Computed values

At the r²SCAN level, Nb4As3P in C2 shows a shortest distance from Nb to its first shell of neighbours of 2.561 Å and a longest distance from Nb to its first shell of neighbours of 2.632 Å.
According to PET-OMat-S (machine-learned potential), TiCoPd3Si10 in R3m has a lowest optical phonon at the zone centre (negative if imaginary) of 39.04 cm⁻¹.
At the GGA-PBEsol level, AgFeO2 in R-3m shows a lattice constant a of 2.820 Å, a lattice constant c of 18.83 Å, a density of 7.515 g/cm³, a mean distance to the nearest neighbour of 1.968 Å, a shortest distance from Ag to its first shell of neighbours of 2.140 Å and a longest distance from Ag to its first shell of neighbours of 2.140 Å. Measurements on it find a = 3.039, c = 18.584 Å (3R delafossite, 300 K, hexagonal setting, powder XRD) and a density of 6.39 g/cm³ (delafossite, single crystal, Berman balance in toluene).
According to GGA-PBE, CaBi2SnO6 in R-3 has a volume of 15.6 Å³ per atom.
At the GGA-PBE level, PbGe7 in P3m1 (+2.4% uniaxial strain along [1-100]) shows a mean transverse strain of -0.510 %.
At the rSCAN level, ordered Sn0.5Ge0.125Si0.375 in Pmm2 (-1.2% biaxial strain in the (010) plane) shows a volume of 27.1 Å³ per atom.
At the HSE06@PBE level, ordered ZnSn0.5Ge0.5O3 in R3 (+0.8% biaxial strain in the (0001) plane) shows a calculated smallest direct gap of 3.178 eV.
At the PET-OMat-S (machine-learned potential) level, GdPtHgAg in F-43m shows an energy of formation of -0.49 eV per atom.
According to GGA-PBEsol, NaLiSnMoO6 in R3 has an energy of formation of -1.94 eV per atom.
At the PBE+D3(BJ) level, GaSb in Pa-3 (remark: doubtful: it includes the strain energy of another functional's geometry) shows an energy relative to the R-3m structure of -189.1 meV/atom.
At the GGA-PBE level, Bi2RuTiO6 in P4/mmm (remark: doubtful: it includes the strain energy of another functional's geometry) shows an energy of formation of -1.44 eV per atom.
At the GGA-PBEsol level, Ag2O3 in Fdd2 (-0.5% uniaxial strain along [001]) shows a calculated smallest direct gap of 0.609 eV.
At the GGA-PBEsol level, ordered Hf0.5Zr0.5O2 in I41/a shows an energy relative to the Pmmn structure of -0.16 meV/atom.
At the GGA-PBE level, Ta4Nb2N3 in C2/m shows a volume of 13.5 Å³ per atom.
At the LDA level, TiS2 in P-3m1 (+3% biaxial strain in the (0001) plane, other dimensions held) shows a lowest optical phonon at the zone centre (negative if imaginary) of 145.1 cm⁻¹.
According to PBE+D3(BJ), ScNbP2Br2 in Pm has an energy of formation of -0.91 eV per atom.
At the GGA-PBEsol level, Lu3InN4 in I4/mmm shows a lowest optical phonon at the zone centre (negative if imaginary) of 117.5 cm⁻¹.
At the r²SCAN level, Si5Ge3Sn2 in R3m (-2.4% uniaxial strain along [0001]) shows a lattice constant a of 4.075 Å, a lattice constant c of 48.57 Å, a density of 4.248 g/cm³, a mean distance to the nearest neighbour of 2.416 Å, a shortest distance from Si to its first shell of neighbours of 2.326 Å and a longest distance from Si to its first shell of neighbours of 2.552 Å.
At the GGA-PBE level, MoCo2Al in Fm-3m (+3% uniaxial strain along [001]) shows a density of states within about 0.2 eV of the Fermi level of 0.925 states/eV per atom, a mean Fermi velocity of 2.430 10⁵ m/s, a spin polarisation near the Fermi level of 6.05 % and a largest spin moment on one atom of 1.025 μB.
At the PET-OMAD-S (machine-learned potential) level, Ga7N4P3 in R3m shows a lowest optical phonon at the zone centre (negative if imaginary) of 46.22 cm⁻¹.
According to GGA-PBE, NiAg2O4 in I41/a has a density of 6.664 g/cm³, a mean distance to the nearest neighbour of 1.914 Å, a lattice constant a of 5.499 Å, a lattice constant c of 11.16 Å and a mean distance from the Ag site to its 4 nearest neighbours of 2.085 Å.
At the LDA level, LaLuO3 in P3m1 shows a mean electron mass of 1.09 electron masses.
At the PBE+D3(BJ) level, 1T-PtSe2 in P-3m1 (at 3 GPa) (remark: without LO-TO splitting) shows a top optical phonon of 220 cm⁻¹.
According to GGA-PBEsol, CsRbSbTlCl6 in F-43m (remark: without LO-TO splitting) has a top optical phonon of 263 cm⁻¹.
According to GGA-PBE, TiMoSi2 in Pmc21 (+2.25% biaxial strain in the (100) plane, other dimensions held) has a mean distance to the nearest neighbour of 2.534 Å, a shortest distance from Ti to its first shell of neighbours of 2.581 Å and a longest distance from Ti to its first shell of neighbours of 2.703 Å.
According to LDA, ScYAlN3 in P3m1 has an energy of formation of -1.86 eV per atom.
At the SevenNet-0 (machine-learned potential) level, Bi2TaOsO8 in I-4 shows a volume of 13.8 Å³ per atom.
According to PET-MAD-S 1.6+D3(BJ) (machine-learned potential), ordered Hg0.5Zn0.5Se0.5Te0.5 in R3m has a volume of 28.4 Å³ per atom.
At the GGA-PBE level, SrC2N2O2 in C2/c (remark: doubtful: it includes the strain energy of another functional's geometry) shows an energy of formation of -1.14 eV per atom.
According to PET-OMat-S (machine-learned potential), RuCu2 in Fm-3m (remark: without LO-TO splitting) has a top optical phonon of 210 cm⁻¹.
At the GGA-PBEsol level, LiAlO2 in P3m1 shows a volume of 10.0 Å³ per atom. Experimentally, LiAlO2 (P41212) has a volume of 10.52 Å³/atom (diffraction).
At the LDA level, Cs2CuInCl6 in P-3m1 (remark: doubtful) shows a hole mass (harmonic mean over directions) of 5.896 m_e.